Calculated properties

Q: What does DFT (r2SCAN) give for Ca2As3 (P2/c)?
A: The elastic shear modulus is 29 GPa and the elastic modulus (E) is 72 GPa.

Q: What does DFT (r2SCAN) give for Sr2ScRuO6 (P-1, no. 2)?
A: The max. atomic moment is 1.54 μB, the J$_{s}$ is 0.00 T and the min(E$_{non}$-FM) − E$_{FM}$ is -66 meV per magnetic atom.
Measurements on Sr2ScRuO6 (P21/c) find an ordered moment of 1.97 μB (for Ru, 3 K, neutron powder diffraction).

Task: estimate the DFT (r2SCAN) result for the (102) surface of NdTh$_{5}$ intermetallic (P4/mmm).
Answer: work function φ 3.34 eV

Task: estimate the evGW0 result for La$_{4}$O$_{4}$Se$_{3}$ (Amm2).
Answer: calculated E$_{g}$ 2.90 eV
As measured, it has an optical gap of 1.9 eV (roughly, at an unstated temperature, by diffuse reflectance).